Q: What does rVV10 give for TaWSe2Te2 [P3m1] (-1% biaxial strain in the (0001) plane) (remark: without LO-TO splitting)?
A: The top zone-centre optical mode is 258 cm^-1.

Task: estimate the PET-OMat-S (machine-learned potential) result for tetragonal Cu4RhPtMg2 [I4/mmm, tetragonal].
Answer: volume per atom 14 Å³ per atom

Q: What does AM05 give for hexagonal Ga2Rh3Sr [P6/mmm, hexagonal]?
A: The formation enthalpy is -0.6 eV per atom.

Task: estimate the GGA-PBEsol result for tetragonal Ga6ZnAg [P4/mmm, tetragonal] (with the lattice vectors of MgZnGa6).
Answer: near-Fermi-level density of states (DOS, window half-width ≈ 0.2 eV) 0.372 states/eV per atom

Q: What does r²SCAN give for trigonal Ba2PI [P-3m1, trigonal] (remark: without LO-TO splitting)?
A: The top zone-centre optical mode is 225 cm^-1.

Q: What does r²SCAN give for TlInSeCl6 [I-4]?
A: The mass density is 4.167 g/cc, the ⟨dNN⟩ is 2.654 Å, the unit-cell parameter a is 7.010 Å, the c is 9.907 Å and the d_avg (Cl site to first-shell neighbours) is 2.414 Å.

Task: estimate the PBEsol+DMFT result for MnMoCo2 [P4/mmm].
Answer: calculated energy band gap 0.0 eV

Q: What does DFT-LDA give for cubic RhZrLiSi [F-43m, cubic]?
A: The lowest ω_opt(Γ) (< 0 if imaginary) is 215.8 cm^-1.

Task: estimate the HSEsol result for trigonal SnHgSe [P3m1, trigonal].
Answer: volume per atom 27 Å³ per atom

Q: What does r²SCAN+SOC give for monoclinic Al2Cu3Ag2 [C2/m, monoclinic] (-3% axial strain in the [001] direction)?
A: The near-Fermi-level density of states (DOS, window half-width ≈ 0.2 eV) is 0.253 states/eV per atom, the total energy per atom referenced to zero strain is 0.584 meV atom⁻¹ and the σ_uniaxial (tensile > 0) is -0.618 GPa.

Q: What does DFT-LDA give for Bi4P2S3 [P-3m1] (remark: without LO-TO splitting)?
A: The top zone-centre optical mode is 269 cm^-1.

Task: estimate the GGA-PBEsol result for Ba2Te2SeS [P1] (+1.2% biaxial strain in the (001) plane).
Answer: calculated lowest direct bandgap 0.444 eV

Task: estimate the SCAN+rVV10 result for triclinic Sn4Al2O11 [P-1, triclinic].
Answer: me* 0.30 m_0

Q: What does PET-OMAD-S (machine-learned potential) give for tetragonal CuMgSr2 [P4mm, tetragonal]?
A: The G_Hill is 12.87 GPa, the isotropic Young's modulus in the Voigt–Reuss–Hill (VRH) scheme is 32.49 GPa, the C11 is 46.36 GPa, the C12 is 8.55 GPa, the C13 is 13.94 GPa and the C33 is 39.82 GPa.

Task: estimate the GGA-PBEsol result for rhombohedral HgPb3Se2Te2 [R3m, rhombohedral].
Answer: volume per atom 29 Å³ per atom

Task: estimate the MACE-MPA-0 (machine-learned potential) result for Ag3GeS4 [I-42m].
Answer: G_Hill 12.43 GPa, isotropic Young's modulus in the Voigt–Reuss–Hill (VRH) scheme 34.33 GPa, C11 56.20 GPa, C12 45.64 GPa, C13 42.97 GPa and C33 56.83 GPa

Task: estimate the PET-OMAD-S (machine-learned potential) result for monoclinic W5TaTi2 [C2/m, monoclinic] (+1.5% biaxial strain parallel to (001)).
Answer: volume per atom 16 Å³ per atom

Q: What does HSE give for LaFeF6 [Fm-3m] (-0.8% biaxial strain in the (110) plane) (remark: without LO-TO splitting)?
A: The top zone-centre optical mode is 618 cm^-1.

Task: estimate the PET-MAD-S 1.6 (machine-learned potential) result for monoclinic NbScSrBaO6 [Cm, monoclinic] (+0.5% biaxial strain parallel to (001)).
Answer: total energy per atom referenced to zero strain 0.587 meV atom⁻¹ and mean in-plane normal stress in the tension-positive convention 1.401 GPa

Task: estimate the GGA-PBEsol result for hexagonal Pt5Co [P-62m, hexagonal].
Answer: volume per atom 15 Å³ per atom

Task: estimate the r²SCAN result for monoclinic SnMg2GeO6 [C2/m, monoclinic].
Answer: average distance from the Sn site to its 6 nearest neighbors 2.060 Å

Task: estimate the DD-RSH-CAM result for orthorhombic AgBSSe [I212121, orthorhombic].
Answer: calculated energy band gap 2.9 eV

Task: estimate the r²SCAN result for monoclinic Ge4C [C2/m, monoclinic].
Answer: formation enthalpy 0.4 eV per atom

Task: estimate the mBEEF result for KLiBe2Bi2 [P-3m1].
Answer: volume per atom 23 Å³ per atom

Q: What does r²SCAN+SOC give for BaNi2Cu3 [P6/mmm]?
A: The volume per atom is 16 Å³ per atom.

Experimentally, CrF4 (C2/c) has a volume of 12.42 Å³/atom (diffraction).
Task: estimate the vdW-DF2 result for monoclinic CrF4 [P21/c, monoclinic].
Answer: volume per atom 12 Å³ per atom

Task: estimate the GGA-PBEsol result for CsLiZnTe2 [P3m1].
Answer: volume per atom 31 Å³ per atom

Q: What does HISS+SOC give for trigonal Mo2WS5Te [P3m1, trigonal]?
A: The calculated lowest direct bandgap is 0.777 eV.

Q: What does GGA-PBEsol give for Y2GaSi2 [C2/m]?
A: The near-Fermi-level density of states (DOS, window half-width ≈ 0.4 eV) is 0.477 states/eV per atom and the highest Γ-point phonon frequency of the simulation cell is 385.4 cm^-1.

Q: What does Stillinger-Weber (force field) give for orthorhombic Zn3Cd2S4Se [Imm2, orthorhombic]?
A: The volume per atom is 22 Å³ per atom.

Task: estimate the HSE result for SbAlNP [P2221] (on the lattice of GaAlNP).
Answer: near-Fermi-level density of states (DOS, window half-width ≈ 0.2 eV) 0.109 states/eV per atom

Q: What does r²SCAN+D3(BJ)-ATM give for trigonal In2SiGeO6 [P31m, trigonal]?
A: The mean high-frequency relative permittivity is 3.603, the zero-frequency electronic refractive index (directional average) is 1.898 and the double refraction (ne − no) is 0.041.